Calculated properties

According to HSE06@PBE, trigonal Li3LaCSe (11-20) [#156] (8.1 Å slab) has a theoretical band gap E_g of 1.8 eV.

According to PBEsol, monoclinic SrLaI4 [#15] has a theoretical band gap E_g of 0.0 eV.

At the PBEsol level, the (100) surface of Al3PSb2 [Imm2] (10.5 Å film) shows a theoretical band gap E_g of 0.6 eV.

According to GW (G₀W₀@PBE), triclinic ZrGeSi2N4O2 [#1] has a theoretical band gap E_g of 5.3 eV.

According to HSE06@PBE, monoclinic BiGaO3 [#12] has a theoretical band gap E_g of 2.7 eV.

At the PBE level, trigonal In6As3Sb2P [#157] shows a theoretical band gap E_g of 0.0 eV.

At the HSE03 level, a (10-10) thin film of cadmium selenide (CdSe) (around 11 Å in thickness) shows a theoretical band gap E_g of 1.9 eV.

At the vdW-DF-C09 level, monoclinic Ge2SiN4 [#11] shows a theoretical band gap E_g of 3.0 eV.

At the PBEsol level, trigonal ordered Mg0.5Zn0.5O (11-20) [#156] (9.8 Å slab) shows a theoretical band gap E_g of 2.1 eV. In the lab, Mg0.5Zn0.5O (alloy) shows a band gap of 4.5 eV (film).

At the PBEsol level, ilmenite-type magnesium metastannate shows a theoretical band gap E_g of 2.7 eV. Measurements on MgSnO3 (phase not stated) find an optical gap of 3.38 eV (film, direct allowed, spray-deposited from 1:1 Mg:Sn solution, annealed at 500 C, Tauc plot).

At the rVV10 level, a sheet of MoO3-II [P21/m] (2 layers) shows a theoretical band gap E_g of 1.8 eV. Measurements on bulk MoO3 (orthorhombic alpha-MoO3, Pnma) find a band gap of 3.2 eV.

According to r2SCAN+rVV10, monoclinic NbWSe4 [#12] has a theoretical band gap E_g of 0.0 eV.

At the HSE06@PBE level, wurtzite magnesium selenide (11-20) (10.5 Å slab) shows a theoretical band gap E_g of 3.7 eV. Experiment gives bulk MgSe (zinc blende, F-43m) a band gap of 4.05 eV (300 K).

At the HSE06 level, monoclinic ordered Zr0.5Ti0.5O2 (001) [#13] (7.6 Å slab) shows a theoretical band gap E_g of 4.0 eV. As measured, bulk Zr0.5Ti0.5O2 (alloy, Pbcn) has a band gap of 3.65 eV (diffuse reflectance at room temperature).

According to GW (G₀W₀@PBEsol), monoclinic Ga2AlAs3 [#9] has a theoretical band gap E_g of 1.6 eV.

At the LAK level, the (001) surface of rock-salt YN [Fm-3m] (9.7 Å film) shows a theoretical band gap E_g of 0.9 eV. Experimentally, bulk YN (Fm-3m) has a band gap of 1.5 eV.

At the HSE06@PBE level, the (010) surface plane of orthorhombic tellurium dioxide (TeO2) [#19] (4.9 Å slab) shows a theoretical band gap E_g of 4.5 eV. As measured, bulk TeO2 (P41212) has a band gap of 3.58 eV (powder, 295 K, diffuse reflectance).

At the RPBE level, dhcp palladium (10-10) (4.7 Å slab) shows a theoretical band gap E_g of 0.0 eV. In experiments on bulk Pd (Fm-3m), the band gap is 0 eV (a metal, no gap).

At the GW (G₀W₀@PBE) level, monoclinic ordered Sn0.375Si0.625 [#6] shows a theoretical band gap E_g of 0.6 eV.

According to PBEsol, triclinic ordered Sn3Mg0.5Zn0.5O4 [#1] has a theoretical band gap E_g of 0.9 eV.

According to PBE, monoclinic AgGaSeTe [#5] has a theoretical band gap E_g of 0.3 eV.

According to PBE, orthorhombic InGaAlSb3 (100) [#44] (8.9 Å slab) has a theoretical band gap E_g of 0.7 eV.

At the PBE0@PBE level, the (11-20) surface of AlHfN2F [P-6m2] (6.6 Å film) shows a theoretical band gap E_g of 1.9 eV.

At the PBE0@PBE level, the (101) surface of NaInTe2 [I4/mcm] (8.1 Å film) shows a theoretical band gap E_g of 2.4 eV.